First-principles data

## Ga2GeSe in No. 122, compare: mixture
RPBE results
V_0 (RPBE): 25.81 Å3/atom
energy of formation E_f at the RPBE level: -0.283 eV per atom

## YNiC in P42/mmc, compare: mixture
RPBE results
V_0 (RPBE): 15.63 Å3/atom
energy of formation E_f at the RPBE level: -0.388 eV per atom

## YAM (Y4Al2O9), compare: mixture
RPBE results
V_0 (RPBE): 14.21 Å3/atom
energy of formation E_f at the RPBE level: -3.228 eV per atom
expt.: volume 13.60 Å³/atom (293 K, diffraction)

## Li3Sc(BO3)2 in No. 14, compare: elements
RPBE results
V_0 (RPBE): 10.24 Å3/atom
energy of formation E_f at the RPBE level: -2.469 eV per atom
expt.: volume 9.69 Å³/atom (293 K, diffraction)